Simulation summary

SevenNet-0 (machine-learned potential) predicts that Ru₂SrBaO₆ in P4/mmm (-1% [110] uniaxial strain) has a volume of 13.0 Å³/atom.
MACE-MPA-0 (machine-learned potential) predicts that ScLaO₃ in I4/mcm has a lowest optical phonon at the zone centre (negative if imaginary) of -163.6 cm⁻¹.
rev-vdW-DF2 predicts that CdGeSb2Te5 in P3m1 (-2.25% biaxial strain in the (0001) plane) has a lattice constant a of 4.223 Å, a lattice constant c of 17.31 Å, a density of 6.624 g/cm³, a mean distance to the nearest neighbour of 2.994 Å, a shortest distance from Cd to its first shell of neighbours of 3.001 Å and a longest distance from Cd to its first shell of neighbours of 3.025 Å.
PBEsol gives AlGa₂N₃ in P3m1 ((0001) biaxial strain, ε = -0.75%) a strain normal to the (0001) plane of 0.379 %.
PBEsol gives Co₃Pd₃Si₂Ge in Pm (applied [001]–[010] shear of +6.75%) a mean distance to the nearest neighbour of 2.298 Å, a shortest distance from Si to its first shell of neighbours of 2.196 Å and a longest distance from Si to its first shell of neighbours of 2.842 Å.
RPBE predicts that Cu₂Sc in I4/mmm (under 10 GPa pressure) has a lowest optical phonon at the zone centre (negative if imaginary) of 193.6 cm⁻¹.
PW91 gives ordered Hf₀.₅Ti₀.₅Si₂ in Amm2 ((001) biaxial strain, ε = -3%) a volume of 15.0 Å³/atom.
r²SCAN predicts that a two-dimensional (2D) nanosheet of ordered InSe₀.₅S₀.₅ (+2.4% equibiaxial in-plane strain) (remark: doubtful) has an ionization energy of 6.33 eV.
PBE predicts that high-temperature gamma-Na₂Si₂O₅ has a hole mass (harmonic mean over directions) of 5.774 m_e.
LDA gives BiAgLi₂ in P4/mmm (P4/mmm site ordering, fraction of unlike pairs = 33%) a density of 7.641 g/cm³ and a mean distance to the nearest neighbour of 2.799 Å.
WC gives Al₂LiNaO₄ in Pc ((100) biaxial strain, ε = -1%) a calculated band gap of 4.04 eV.
mBJ predicts that TiPb₂SiO₆ in P4/mmm has a calculated smallest direct gap of 1.882 eV.
GLLB-SC gives CdZnSSe in Pm (uniaxial ε_[010] = +2%, ε⊥ = 0) a mean electron effective mass of 0.14 m_e.
LDA predicts that Cu3Au-type PtNi₃ has a net magnetic moment of 0.58 μB/atom. Experiment gives PtNi3 (Pm-3m) a saturation moment per atom of 0.38 μB (Cu3Au type (L1_2), ordered, annealed, ordered; extrapolated to 0 K).
PBEsol gives hexagonal La₂O₂S (-1.2% [0001] uniaxial strain) a lattice constant a of 4.030 Å, a lattice constant c of 6.789 Å, a density of 5.946 g/cm³, a mean distance to the nearest neighbour of 2.503 Å, a shortest distance from La to its first shell of neighbours of 2.378 Å and a longest distance from La to its first shell of neighbours of 2.408 Å. As measured, unstrained La2O2S (P-3m1) has a density of 5.77 g/cm³. As measured, unstrained La2O2S (hexagonal, P-3m1) has a = 4.052, c = 6.946 Å (powder, XRD Rietveld refinement).
PBE gives Co₂Nb in Fd3̄m a volume of 12.7 Å³/atom. As measured, it has a volume of 12.95 Å³/atom (diffraction).
MS2 gives Zr₂CN in P4/mmm (applied [110]–[001] shear of +1.2%) a density of states within about 0.4 eV of the Fermi level of 0.249 states/eV per atom, an energy relative to the unstrained cell of 0.947 meV/atom and a shear stress of 1.949 GPa.
PBEsol predicts that CPb₃ in Pm has a density of 9.214 g/cm³, a mean distance to the nearest neighbour of 2.482 Å, a lattice constant a of 7.989 Å, a lattice constant b of 3.529 Å, a lattice constant c of 12.16 Å and a β of the conventional cell of 92.24 °.
PBE gives NaGe2N3 in Cmc21 (-0.75% uniaxial strain along [010]) a lattice constant a of 9.985 Å, a lattice constant b of 5.806 Å, a lattice constant c of 5.197 Å, a density of 4.636 g/cm³, a mean distance to the nearest neighbour of 1.930 Å and a shortest distance from Ge to its first shell of neighbours of 1.815 Å. As measured, NaGe2N3 (Cmc21) has a = 9.866, b = 5.783, c = 5.122 Å (powder, time-of-flight neutron diffraction, on the paper's own axes).
r²SCAN predicts that Al₅Ti₃ in Pmmm ((001) biaxial strain, ε = +3%) has a density of states within about 0.2 eV of the Fermi level of 0.546 states/eV per atom, an energy relative to the unstrained cell of 18.25 meV/atom and a mean in-plane stress, positive in tension of 5.968 GPa.
PBE+D3(BJ) gives MoTaS₄ in P6̄m2 a volume of 18.0 Å³/atom.
SevenNet-l3i5 (machine-learned potential) gives Ag₄OI₂ in I4/mmm a shear modulus (Hill average) of 7.41 GPa, a Young's modulus (Hill average) of 21.09 GPa, an elastic constant C11 of 73.29 GPa, an elastic constant C12 of 39.22 GPa, an elastic constant C13 of 40.43 GPa and an elastic constant C33 of 43.16 GPa.
PBE+D3(BJ) predicts that GaIn₃Se₃S in P3m1 ((0001) biaxial strain, ε = -0.8%) has an energy relative to the unstrained cell of 1.078 meV/atom and a mean in-plane stress, positive in tension of -0.737 GPa.
r²SCAN gives TiHfSn₂O₆ in I4mm (under 8 GPa pressure) a calculated band gap of 1.71 eV.
r²SCAN gives kesterite SnZnCu₂S₄ ((001) biaxial strain, ε = -2.4%) a volume of 19.4 Å³/atom. In experiments on unstrained SnZnCu2S4 (I-4), the volume is 20.02 Å³/atom (293 K, diffraction).
PBEsol+U predicts that Ti₂HfPb₃O₉ in Cmmm has a volume of 12.9 Å³/atom.
PBE predicts that TiZrCu in I4mm (on the lattice of HfZrCu) has a density of states within about 0.2 eV of the Fermi level of 0.700 states/eV per atom and a mean Fermi velocity of 3.006 10⁵ m/s.
PBE gives B1 RbI a calculated smallest direct gap of 3.769 eV. Experimentally, RbI (Fm-3m) has a band gap of 6.1 eV (rocksalt).
RPBE predicts that hexagonal ZrP in P63/mmc has a formation energy of -1.41 eV/atom.
PBE predicts that In₂Sr₄PN in Amm2 (+1% [100] uniaxial strain) (remark: doubtful: the average over energy may be far from the value at the Fermi level itself, and can even change the other way) has a density of states within about 0.2 eV of the Fermi level of 0.507 states/eV per atom.
PBEsol gives SiO₂ in P1 ((001) biaxial strain, ε = -2.4%) (remark: doubtful) a hole mass (harmonic mean over directions) of 6.512 m_e.
PBEsol gives Zr₂HfGeO₈ in Cm (remark: doubtful) a mean electron effective mass of 1.02 m_e.